Simulation summary

Cs₂MnF₅ (P4/mmm, tetragonal) was studied in PBEsol+SOC (remark: not the ground state), where its net magnetic moment μ equals 0.50 μB/atom. Within rVV10, CH₇Ga₃O (P1̄, triclinic) is found to have a lowest q = 0 optical phonon frequency ν_opt (minus sign if imaginary) of 27.07 1/cm. HfMnAu₆ (C2/m, monoclinic) (uniaxial strain ∥ [010]: +2.4%) was studied in HISS, where its net magnetic moment μ equals 0.59 μB/atom. Cr₂NiZn (P4/mmm, tetragonal) was studied in PBEsol, where its E_f equals 0.08 eV atom⁻¹. Within r²SCAN-L, TaN (P63/mmc) is found to have a density of electronic states g(E) within roughly 0.2 eV on either side of the Fermi level of 0.453 states/eV per atom. Pb₄Zn₂Se₃Te₃ (C2/m, monoclinic) (pressurized to 1.5 GPa) was studied in PBEsol, where its mean atomic volume equals 26.5 Å³/atom. InMnGaCl₆ (P312, trigonal) (magnetic ordering: ferromagnetic) was studied in r2SCAN, where its calculated E_gap equals 1.94 eV. SnO (Pmn2₁, orthorhombic) (biaxially strained by -0.5% in the (100) plane) was studied in rev-vdW-DF2, where its mean atomic volume equals 18.9 Å³/atom. Experiment gives unstrained SnO (P4/nmm) a volume of 18.13 Å³/atom (296 K, diffraction). Within r2SCAN, HfRh5 (Cmmm) (+1.5% biaxial strain in the (100) plane) is found to have a density of electronic states g(E) within roughly 0.2 eV on either side of the Fermi level of 1.071 states/eV per atom and a ⟨σ_∥⟩ (tension positive) of 4.931 GPa. GaAl6P7 (R3m) (on the lattice of InAl6P7) was studied in HSE06, where its calculated E_g (direct) equals 2.947 eV. In₂O₃ (Cmcm, orthorhombic) was studied in TPSS, where its calculated E_gap equals 0.51 eV. Measurements on In2O3 (Ia-3) find a band gap of 2.6 eV (298 K, indirect). MoFe₃B₄ (Pm, monoclinic) was studied in r2SCAN, where its net magnetic moment μ equals 0.90 μB/atom. Hf₃Ta₂Co₂ (C2/m, monoclinic) (pressurized to 4 GPa) was studied in r2SCAN, where its density of electronic states g(E) within roughly 0.2 eV on either side of the Fermi level equals 0.742 states/eV per atom. Within vdW-DF-cx, brannerite-type ZnV₂O₆ (ε = +2% along [001], all other strain components zero) is found to have a hole conductivity effective mass (directional harmonic mean) of 1.266 m_0. Ag₃RuF₇ (Cm, monoclinic) was studied in PBEsol, where its E_f equals -1.25 eV atom⁻¹. Within r2SCAN, In₅AlN₃As₃ (P3m1, trigonal) (shear strain of +4.5% between the [0001] and [112̄0] directions) is found to have a density of electronic states g(E) within roughly 0.4 eV on either side of the Fermi level of 0.078 states/eV per atom, a strain energy per atom of 3.588 meV/atom and a shear stress component of 1.236 GPa.